Simulation summary

Within r2SCAN+rVV10, Hg4Zn3BeSe8 (space group C2) is found to have an E_form of -0.5 eV atom⁻¹.
Hg5 N7 Zr11 (space group #160) was studied in r2SCAN meta-GGA, where its shear modulus μ equals 69 GPa and its Young modulus equals 180 GPa.
Within r2SCAN meta-GGA, Al1 Bi1 Na1 Ru3 Ti3 (space group #119) is found to have a magnetization M of 0.0 μB/atom.
B6 Ba2 Ni9 (space group #167) was studied in r2SCAN meta-GGA, where its bulk elastic modulus equals 153 GPa.
AcVO4 (space group P21/c) was studied in r2SCAN meta-GGA, where its self-trapping energy of the hole polaron equals 0.49 eV and its depth of the in-gap state of the self-trapped hole equals 1.67 eV.
Co2 Ga4 O9 (space group #165) was studied in r2SCAN+U, where its D_calc equals 6.46 g/cc and its decomposition energy ΔEd (compound minus competing phases) equals 43 meV atom⁻¹.
Within r2SCAN meta-GGA, B4 Mn1 Pr1 (space group #139) (remark: 4f moments left out) is found to have a largest local moment of 2.47 μB, a net magnetization of 0.00 T, an absolute DOS spin polarization at EF of 0.00 % and an energy of the lowest non-ferromagnetic order relative to the ferromagnetic state of -155 meV per magnetic atom.
Experiment gives Ba2ZnS3 (Pnma) a band gap of 3.18 eV (powder, optical absorption spectrum). Within HSE06 hybrid DFT, Ba2ZnS3 (space group Pnma) is found to have a calculated VBM–CBM gap of 2.9 eV.
Within r2SCAN meta-GGA, Ca3 In1 Te4 (space group #129) is found to have a D_calc of 4.82 g/cc, a decomposition energy ΔEd (compound minus competing phases) of 41 meV atom⁻¹, a cohesive energy per atom of 3.74 eV atom⁻¹ and an electronic DOS g(EF) of 0.10 per eV per atom.
Within r2SCAN meta-GGA, the Ge1 Li1 Na1 O4 Sr1(100) surface (space group #82) is found to have an adsorption energy of the undissociated H2 molecule with the r²SCAN meta-GGA of -0.11 eV.
Within HSE06 hybrid DFT, Y5N3Te3 (space group Cmcm) is found to have a calculated Eg^dir of 1.71 eV and a calculated fundamental gap including spin–orbit effects of 1.60 eV.
As measured, Ga2O3 (β, C2/m) has a formation enthalpy of -2.258 eV/atom (298 K). Within r2SCAN+rVV10, corundum-type gallium(III) oxide is found to have an E_form of -2.1 eV atom⁻¹.
bilayer calcium ruthenate (Ca3Ru2O7) (space group #36) was studied in r2SCAN meta-GGA, where its D_calc equals 4.97 g/cc, its decomposition energy ΔEd (compound minus competing phases) equals 7 meV atom⁻¹, its cohesive energy per atom equals 5.49 eV atom⁻¹ and its electronic DOS g(EF) equals 0.30 per eV per atom.
Within r2SCAN meta-GGA, Co4 Nb1 Te4 (space group #87) is found to have a D_calc of 7.45 g/cc, a decomposition energy ΔEd (compound minus competing phases) of 105 meV atom⁻¹, a cohesive energy per atom of 3.98 eV atom⁻¹ and an electronic DOS g(EF) of 0.54 per eV per atom.
Within HSE06, with the vacuum from r2SCAN+rVV10, the As4 Cd1 Ga2 Si1(110) surface (space group #121) (against: TiO2) is found to have an ionization energy (HSE06) of 5.35 eV and an EA (HSE06) of 4.09 eV.
Within r2SCAN meta-GGA, Al3 Fe1 Mn3 Zn1 (space group #99) is found to have a volume per atom of 14 A^3/atom.
Within r2SCAN+rVV10, Al1 In2 Pd4 Pt1 (space group #55) is found to have a D_calc of 11.57 g/cc, a decomposition energy ΔEd (compound minus competing phases) of 31 meV atom⁻¹, a cohesive energy per atom of 4.80 eV atom⁻¹ and an electronic DOS g(EF) of 0.39 per eV per atom.
The (20-1) surface of Cu4Mg4NiO9 (space group Cm) was studied in r2SCAN meta-GGA, where its surface energy γ equals 1.0 J/m².
La5 N2 O14 Y1 (space group #2) was studied in r2SCAN meta-GGA, where its E_form equals -2.7 eV atom⁻¹.
Within r2SCAN meta-GGA, the Fe1 Ga1(001) surface (space group #53) is found to have an E_vac − EF of 4.3 eV.
Within r2SCAN+rVV10, the Cd1 Ge2 Mg1 N4(010) surface (space group #7) (against: water) is found to have a semilocal IP of 5.81 eV and an electron affinity (semilocal DFT) of 3.52 eV.
Within r2SCAN+rVV10, the K1 Sb8 Ti6(0001) surface (space group #191) is found to have an E_vac − EF of 3.4 eV.
Within r2SCAN+rVV10, Al11 O18 Rb3 (space group #11) is found to have a D_calc of 3.68 g/cc, a decomposition energy ΔEd (compound minus competing phases) of 48 meV atom⁻¹ and a cohesive energy per atom of 6.09 eV atom⁻¹.
Within r2SCAN meta-GGA, Ni3GaTe2 (space group P63/mmc) is found to have a magnetization M of 0.0 μB/atom.
Within r2SCAN meta-GGA, Ba1 Cs2 O4 Si1 (space group #64) is found to have a magnetization M of 0.0 μB/atom.
As measured, BaMgGe (P4/nmm) has a volume of 28.42 Å³/atom (diffraction). Within r2SCAN meta-GGA, BaMgGe (space group P4/nmm) is found to have a volume per atom of 29 A^3/atom.
the Cs1 Hf1 N9 Y3 Zr4(0001) surface (space group #156) was studied in r2SCAN+rVV10, where its surface energy γ equals 0.3 J/m².
Within r2SCAN meta-GGA, Hf6 N9 Sc1 (space group #162) is found to have a volume per atom of 13 A^3/atom.
LiMnN (space group P4/mmm) was studied in r2SCAN meta-GGA, where its shear modulus μ equals 67 GPa and its Young modulus equals 156 GPa.
Within r2SCAN+rVV10, InSe (space group Pnnm) is found to have a volume per atom of 27 A^3/atom.
Hf1 Mg1 Sc2 Te6 (space group #162) was studied in r2SCAN+rVV10, where its shear modulus μ equals 22 GPa and its Young modulus equals 55 GPa.
Within r2SCAN+rVV10, Al5 As4 Li1 Se2 (space group #26) is found to have a magnetization M of 0.0 μB/atom.